DFT results

Crystal	Space group	Case	Theory	Remark	ω_max(Γ) [cm-1]	measured
fluorite-type Al2Cu	-	-	PBEsol	without LO-TO splitting	288	-
Si	C2/m	+1.6% biaxial strain in the (001) plane, other dimensions held	PET-OMat-S (machine-learned potential)	without LO-TO splitting	509	unstrained Si (diamond, Fd-3m): highest zone-centre phonon 521 cm⁻¹ (Raman scattering)
beta-NiZn	Pm-3m	-3.6% uniaxial strain along [001], other dimensions held	PBE	without LO-TO splitting	257	-
Li3Bi2PS6	P-3m1	-	SevenNet-l3i5 (machine-learned potential)	without LO-TO splitting	425	-
manganese telluride	#225	-	PBEsol	not the ground state; without LO-TO splitting	167	MnTe (F-43m): highest zone-centre phonon 190 cm⁻¹ (film, 17 K, Raman scattering)
K3Sb2Cl9	P321	-	PBEsol	without LO-TO splitting	296	-
RuCo3	Cmc21	-	SevenNet-0 (machine-learned potential)	without LO-TO splitting	250	-
Ge2 Si5 Sn5	#25	-	GFN1-xTB (tight binding)	without LO-TO splitting	463	-
B2 ruthenium aluminide	-	at 6 GPa	PBEsol	without LO-TO splitting	339	-
Li1 Zn2	#191	-	PET-OMAD-S (machine-learned potential)	without LO-TO splitting	288	-
HZO	#115	-0.5% biaxial strain in the (001) plane	PBE	without LO-TO splitting	651	-
lanthanum yttrium oxide	#164	-	PBEsol	without LO-TO splitting	544	-
CsCl-type VRu	-	-	LDA	doubtful; without LO-TO splitting	89	-
B4N3P	Cm	-0.75% biaxial strain in the (001) plane	PBEsol	without LO-TO splitting	1089	-
zirconium germanate	#65	-	r²SCAN+D3(BJ)	without LO-TO splitting	814	ZrGeO4 (I41/a): highest zone-centre phonon 802 cm⁻¹ (powder, Raman spectroscopy)
SrSe2	I4/mcm	on the lattice of SrS2	PBEsol	without LO-TO splitting	288	-
Nb1 W3	#40	-	PET-MAD-S 1.6 (machine-learned potential)	without LO-TO splitting	278	-
In1 O3 Sc1	#221	-	PBEsol	without LO-TO splitting	688	-
Ga1 In1 Se2	#160	+3% uniaxial strain along [1-100]	rev-vdW-DF2	without LO-TO splitting	252	-
InPb	Pm-3m	-	PBEsol	without LO-TO splitting	79	-
Al9 Cr1 Mn1 Zn1	#187	-	SevenNet-0 (machine-learned potential)	without LO-TO splitting	365	-
Ca2 F6 Sr1	#164	-3.6% biaxial strain in the (0001) plane, other dimensions held	PBEsol	without LO-TO splitting	418	-
S3 Se1 Sn1 Ti1	#156	-	r²SCAN+rVV10	without LO-TO splitting	370	-
As1 In4 Sb3	#115	-	PBE+D3(BJ)	without LO-TO splitting	196	-